Simulation summary

1. Sn4TaGe3 (P3m1): SevenNet-l3i5 (machine-learned potential) cell volume per atom 30 Å³/atom
2. cubic C6Co21V2 (Fm-3m): DFT (PBE) cell volume per atom 9 Å³/atom
3. trigonal Cd4MgS6Zn (P3m1), biaxial ε∥ = -1.2%, (10-10) plane: r2SCAN meta-GGA cell volume per atom 24 Å³/atom
4. BaCaMn2Bi4 (P4mm), +1% biaxial strain in the (100) plane: DFT (PBEsol) (remark: not the ground state) cell volume per atom 29 Å³/atom
5. cubic HfO3Pb (Pm-3m): MACE-MPA-0 (machine-learned potential) cell volume per atom 14 Å³/atom; vs measured: HfO3Pb (Pbam): volume = 14.10 Å³/atom (100 K, diffraction)
6. rhombohedral AlGaPSb (R3m): DFT (PBEsol) cell volume per atom 24 Å³/atom
7. CdI2-type Br2Mg, biaxial ε∥ = +0.5%, (0001) plane: PBE+D3(BJ) cell volume per atom 26 Å³/atom
8. Pt2SeTe3 (C2/m): DFT (PBEsol) cell volume per atom 23 Å³/atom
9. rhombohedral As4Ga5P (R3m), biaxial ε∥ = +1%, (0001) plane: GFN1-xTB (tight binding) cell volume per atom 24 Å³/atom
10. tetragonal HfSe4Sn (P4/mmm), at p = 1 GPa: r2SCAN meta-GGA cell volume per atom 24 Å³/atom
11. Sr2CaZr3O9 (P4/mmm), at 4.5 GPa: DFT (PBEsol) cell volume per atom 14 Å³/atom
12. cubic AgW (Pm-3m), at p = 4 GPa: DFT (PBE) cell volume per atom 16 Å³/atom
13. NdCd (Pm-3m), -1% biaxial strain in the (110) plane: LAK cell volume per atom 33 Å³/atom
14. tetragonal PdPt3Si4 (I4mm): MACE-MPA-0 (machine-learned potential) cell volume per atom 14 Å³/atom
15. Sr2NCl (R-3m): optB88-vdW cell volume per atom 23 Å³/atom; vs measured: volume = 22.81 Å³/atom (diffraction)
16. NaCuO (F-43m): DFT (PBEsol) cell volume per atom 12 Å³/atom; vs measured: NaCuO (I4/m): volume = 15.31 Å³/atom (diffraction)